Calculated properties

In the lab, FeNi2 (alloy, Fm-3m) shows a saturation moment per atom of 1.444 μB (2 K, SQUID). r2SCAN gives FeNi2 (No. 141) a largest atomic magnetic moment of 3.07 μB, a spontaneous magnetization of 1.58 T, an unsigned degree of spin polarisation at EF of 71 % and an energy of the lowest non-ferromagnetic order relative to the ferromagnetic state of 75 meV per magnetic atom. r²SCAN+U predicts that Li3Ag4Fe2Cr3O16 (No. 8) (remark: the magnetic order is undecided) has a largest atomic magnetic moment of 3.76 μB, a spontaneous magnetization of 0.04 T and an energy of the lowest non-ferromagnetic order relative to the ferromagnetic state of -152.2 meV per magnetic atom.